Computed values

Task: estimate the hybrid DFT (HSE06) result for Ag₂Zn₂AlGaS₆ [P1].
Answer: frequency of the lowest Γ-point optical mode (negative values denote imaginary frequencies) 48.09 cm^-1

Task: estimate the DFT (r2SCAN) result for Ba2NbSnO6 [P4/mmm] (remark: without LO-TO splitting).
Answer: maximum zone-center phonon frequency (no LO-TO splitting) 585 cm^-1

Q: What does hybrid DFT (HSE06) give for MgAg₂SiSe₄ [I4̄]?
A: The effective mass of electrons is 0.17 mₑ.

Q: What does hybrid DFT (HSE06) give for TaRhCo [P6₃/mmc] (+3% (0001) biaxial strain, out-of-plane dimension fixed)?
A: The frequency of the lowest Γ-point optical mode (negative values denote imaginary frequencies) is 67.38 cm^-1.

Task: estimate the DFT (r2SCAN) result for Ga₃AlAs₃Sb [R3m].
Answer: enthalpy of formation -0.40 eV/atom

Task: estimate the HISS result for ZnSc₂SnN₄ [I4̄].
Answer: theoretical direct band gap 4.625 eV

Task: estimate the PBEsol+D3(BJ) result for Na2Li2SrP2 [R-3m].
Answer: hole effective mass (harmonic mean over directions) 0.388 mₑ

Task: estimate the DFT (r2SCAN) result for Os₃As₂ [P3̄m1] (shear strain of +4.5% between the [0001] and [112̄0] directions).
Answer: average DOS within approximately ±0.2 eV of the Fermi level 0.646 states/eV per atom, energy relative to the unstrained structure 9.494 meV atom⁻¹ and shear stress σs 4.307 GPa

Q: What does DFT (PBEsol) give for CsYIn₂BrCl₅ [P1]?
A: The vL (polycrystal) is 1.978 km s⁻¹, the polycrystalline transverse sound velocity is 0.902 km s⁻¹ and the elastic-constant Debye temperature TD is 92.72 K.

Task: estimate the SCAN result for Hf₂MoIn [P4/mmm] (external pressure of 4 GPa).
Answer: cell volume per atom 19.0 Å³ per atom

Task: estimate the DFT (PBEsol) result for HfRu₂Ti [P4/mmm] (fixed HfRu₂In cell).
Answer: resistivity–mean free path product in the basal plane 18.53 10⁻¹⁶ Ω m² and bulk resistivity × MFP, c direction 19.23 10⁻¹⁶ Ω m²

Task: estimate the PET-MAD-S 1.6 (machine-learned potential) result for NbV₂C₂ [R3̄m].
Answer: enthalpy of formation -0.60 eV/atom

Task: estimate the HSEsol result for TaWN₂ [Cmc2₁].
Answer: theoretical electronic band gap 0.00 eV

Task: estimate the DFT-LDA result for Sn₄Te₃S₂Se₃ [Cm] (remark: doubtful: the cell and its end members may not have kept one structure).
Answer: alloy formation enthalpy from the P3m1 parent compounds Sn₄S₅Se₃ and Sn₄Te₅Se₃ 23.62 meV atom⁻¹

Q: What does PET-OMat-S (machine-learned potential) give for Ti₃NiCu₈ [P3̄m1] (remark: without LO-TO splitting)?
A: The maximum zone-center phonon frequency (no LO-TO splitting) is 321 cm^-1.

Q: What does rVV10 give for Ta₂AuMg [P4/mmm] (fixed Ta₂AuAl cell)?
A: The average DOS within approximately ±0.2 eV of the Fermi level is 0.639 states/eV per atom and the average vF is 4.909 10⁵ m/s.

Q: What does DFT (r2SCAN) give for Ta₂BeNb₃ [R3̄m]?
A: The cell volume per atom is 16.9 Å³ per atom.

Q: What does TM give for LiZrIrSi [F4̄3m]?
A: The hole effective mass (harmonic mean over directions) is 0.677 mₑ.

Q: What does DFT (r2SCAN) give for Ta2Rh [I4/mcm] (on the lattice of Ta2Co)?
A: The ρab (phonon-limited, 300 K) is 40.91 uOhm cm, the phonon-limited resistivity along the c axis at 300 K is 36.36 uOhm cm, the electron-phonon coupling parameter is 0.428 and the electron mean free path at 300 K is 4.266 nm.

Task: estimate the DFT (PBEsol) result for CaAg3Ga2 [Cmmm] (remark: without LO-TO splitting).
Answer: maximum zone-center phonon frequency (no LO-TO splitting) 231 cm^-1

Q: What does vdW-DF3-opt2 give for Ag₂HgSiSe₃Te [Cm]?
A: The average DOS within approximately ±0.2 eV of the Fermi level is 0.069 states/eV per atom.

Q: What does SevenNet-l3i5 (machine-learned potential) give for CdS [P63mc] (at 6 GPa)?
A: The cell volume per atom is 23.9 Å³ per atom.
Experiment gives CdS (F-43m) at ambient pressure a volume of 24.81 Å³/atom (diffraction).

Q: What does SCAN give for SrCaCuGa [Amm2] (fixed SrCaPdGa cell)?
A: The average DOS within approximately ±0.2 eV of the Fermi level is 0.784 states/eV per atom and the average vF is 4.217 10⁵ m/s.

Task: estimate the rVV10 result for RhScBr6 [C2].
Answer: enthalpy of formation -1.36 eV/atom

Q: What does DFT (r2SCAN) give for Ag₂ZnSiO₄ [Pc] (uniaxial [001] strain of -0.5%)?
A: The frequency of the lowest Γ-point optical mode (negative values denote imaginary frequencies) is 39.44 cm^-1.

Q: What does MS1 give for BaCa₂S₃ [Immm]?
A: The cell volume per atom is 28.2 Å³ per atom.

Q: What does DFT-LDA give for A15 Cr₃Pt?
A: The average DOS within approximately ±0.2 eV of the Fermi level is 1.423 states/eV per atom.

Task: estimate the rigid-ion Morse (force field) result for Sr₂Sn₃O₈ [C2/m].
Answer: bulk modulus B 97 GPa

Task: estimate the MACE-MPA-0+D3(BJ) (machine-learned potential) result for RbCaSbBr6 [P312].
Answer: C44 5.47 GPa, Poisson's ratio νH in the Hill approximation 0.328, vL (polycrystal) 2.272 km s⁻¹, polycrystalline transverse sound velocity 1.148 km s⁻¹ and elastic-constant Debye temperature TD 113.9 K

Task: estimate the hybrid DFT (HSE06) result for Mg₆SnS₈ [Fm3̄m].
Answer: effective mass of electrons 0.35 mₑ

Q: What does MACE-MPA-0 (machine-learned potential) give for ZnTa₂O₆ [Imm2]?
A: The frequency of the lowest Γ-point optical mode (negative values denote imaginary frequencies) is 74.19 cm^-1.

Task: estimate the PBEsol+DMFT result for VSnS2Se2 [P-3m1] (+1% biaxial strain in the (0001) plane).
Answer: largest screened d-shell local moment in the paramagnetic phase 1.017 μ_B, largest equal-time local magnetic moment of any d shell 2.005 μ_B and effective mass enhancement 1.995